Calculated properties

formula, symmetry, case, method, remark, highest Γ-point phonon frequency [1/cm], experiment
trigonal CuAlTe2, "P3m1, trigonal", under 6 GPa pressure, DFT-LDA, without LO-TO splitting, 392, -
Sc4InN5, R-3m, -, DFT (PBEsol), without LO-TO splitting, 639, -
orthorhombic ordered Ge0.25Si0.75, "Fmm2, orthorhombic", "ε_[001] = -1%, uniaxial", GFN1-xTB (tight binding), without LO-TO splitting, 447, "Ge0.25Si0.75 (diamond-type random alloy, Fd-3m): highest zone-centre phonon 502 cm⁻¹ (film, 300 K, Raman scattering)"
Ga2AlAs3, Imm2, -, GFN1-xTB (tight binding), without LO-TO splitting, 325, -
hexagonal AgNiAl2, "P-6m2, hexagonal", -, EAM (force field), doubtful: it relaxed to a cell whose proportions differ from the given one's by over 8%; without LO-TO splitting, 289, -
cubic Au3Cu, "Pm-3m, cubic", "ε_[001] = -1%, uniaxial", PET-OMAD-S (machine-learned potential), without LO-TO splitting, 166, -
tetragonal NiCu2, "I4/mmm, tetragonal", -, PET-MAD-S 1.6 (machine-learned potential), without LO-TO splitting, 252, -
rutile TiO2, "P4_2/mnm, tetragonal", -, DFT-LDA, without LO-TO splitting, 816, "highest zone-centre phonon 826 cm⁻¹ (rutile, B2g, highest Raman-active mode)"
trigonal ordered Ta0.5Nb0.5C, "P-3m1, trigonal", same cell size and shape as TaMoC2, DFT (PBE), without LO-TO splitting, 629, -
TaWN2, Pmm2, +3% biaxial strain in the (010) plane, r2SCAN meta-GGA, without LO-TO splitting, 560, -
trigonal Cd2AsCl, "P3m1, trigonal", "ε_[0001] = +2%, uniaxial", MACE-MPA-0 (machine-learned potential), doubtful: it relaxed to a cell whose proportions differ from the given one's by over 8%; without LO-TO splitting, 207, -
tetragonal La2RuAl8, "P4/mmm, tetragonal", -, MACE-MPA-0 (machine-learned potential), without LO-TO splitting, 348, -
tetragonal Co2NiSi6, "I4/mmm, tetragonal", +2.4% (001) biaxial strain, DFT (PBE), without LO-TO splitting, 412, -
tetragonal LiInSe2, "I4/mcm, tetragonal", -, PET-OMAD-S (machine-learned potential), without LO-TO splitting, 241, -
monoclinic ordered Sn1.5Ge1.5N4, "Pm, monoclinic", -, PET-OMat-S+D3(BJ) (machine-learned potential), without LO-TO splitting, 843, -
cubic Mg3PbS4, "Pm-3m, cubic", same cell size and shape as Mg3CdS4, PET-OMat-S (machine-learned potential), without LO-TO splitting, 301, -